Simulation summary

[SevenNet-0+D3(BJ) (machine-learned potential)] Ga2TeSe (P-6m2, #187): V/N = 27.1 A^3/atom
[optB88-vdW] TaWAs2Cl2 (P-6m2, #187), at a pressure of 4 GPa: V/N = 18.3 A^3/atom
[LDA] SrRu2PbO6 (P4/mmm, #123), at a pressure of 2 GPa: V/N = 11.6 A^3/atom
[PBE] rock-salt barium sulphide (Fm-3m, #225), +1% axial strain in the [001] direction: V/N = 33.9 A^3/atom [experiment: unstrained BaS (Fm-3m): volume 32.58 Å³/atom (diffraction)]